Computed values

According to PBEsol+DMFT, 2H-NbS₂ (uniaxially strained by -0.75% along [1-100]) has a calculated VBM–CBM gap of 0.00 eV. As measured, unstrained NbS2 (P63/mmc) has a band gap of 0 eV (a metal, no gap).

According to LDA, orthorhombic Ce₂N₂Cl₅ (No. 65) has a calculated VBM–CBM gap of 0.00 eV.

According to vdW-DF2, monoclinic Ru₂MoAl₇Co (No. 8) has a calculated VBM–CBM gap of 0.00 eV.

At the r2SCAN level, monoclinic Sn₂CuIn₂ (No. 12) shows a calculated VBM–CBM gap of 0.00 eV.